First-principles data

We ran HSE03 on VSiO3 (C2/c) (remark: not the ground state) and found that its magnetization M is 0.60 μB per atom.

When L12 CrPt₃ (Pm3̄m, No. 221) is calculated with LDA, the magnetization M is 0.64 μB per atom. When it is measured, the saturation moment per atom is 0.63 μB (spontaneous magnetization).

We ran HSE06 on a 2D slab of Br1 Cl3 O8 U4 and found that its magnetization M is 0.25 μB per atom.

When a (100) slab of orthorhombic Cu2 Ni1 O3 (Pmmn, No. 59) (t_film = 3.9 Å) is calculated with HSE06 (remark: not the ground state), the magnetization M is 0.67 μB per atom.

We ran PBEsol on a (001) slab of orthorhombic F4 K1 Sm1 (Pnma, No. 62) (t_film = 15.3 Å) and found that its magnetization M is 0.83 μB per atom.

When tetragonal Co3 Ge4 Ni1 Pd4 (I4̄2m, No. 121) is calculated with PBEsol, the magnetization M is 0.06 μB per atom.

When Pt4Ni5 (C2/m) is calculated with PBEsol, the magnetization M is 0.52 μB per atom.

When a (100) slab of tetragonal Mn1 Sc1 Si1 (P4/nmm, No. 129) (t_film = 3.7 Å) is calculated with HSE06, the magnetization M is 1.10 μB per atom.

We ran LDA on the (110) surface of TiAu2Al (P4/mmm) (4.3 Å film) and found that its magnetization M is 0.26 μB per atom.

We ran HSE06 on a (001) slab of orthorhombic Ga5 Ir6 Ni1 (Immm, No. 71) (t_film = 19.1 Å) and found that its magnetization M is 0.16 μB per atom.

When a (112̄0) slab of rhombohedral Na1 Se2 Sm1 (R3̄m, No. 166) (t_film = 8.4 Å) is calculated with PBEsol, the magnetization M is 1.25 μB per atom.

When a (112̄0) slab of Ni2 Pt7 (parent-cubic {211} orientation, thickness of about 7 Å, with replacement of the outermost platinum by palladium) is calculated with HSE06, the magnetization M is 0.60 μB per atom.

We ran N12 on monoclinic Co1 Cu3 Ni1 (Cm, No. 8) and found that its magnetization M is 0.29 μB per atom.

We ran HSE12 on a (112̄0) slab of trigonal Cd1 Cl6 Cr1 Tl1 (P312, No. 149) (t_film = 9.7 Å) and found that its magnetization M is 0.33 μB per atom.

We ran PBEsol on a (110) film of Pd2Au8Ag (about 8 Å thick (on the ordered crystal's own axes), with Ni for the outermost Au) and found that its magnetization M is 0.04 μB per atom.

When orthorhombic Ce3 Ge4 In2 La1 (Amm2, No. 38) is calculated with PBEsol, the magnetization M is 0.18 μB per atom.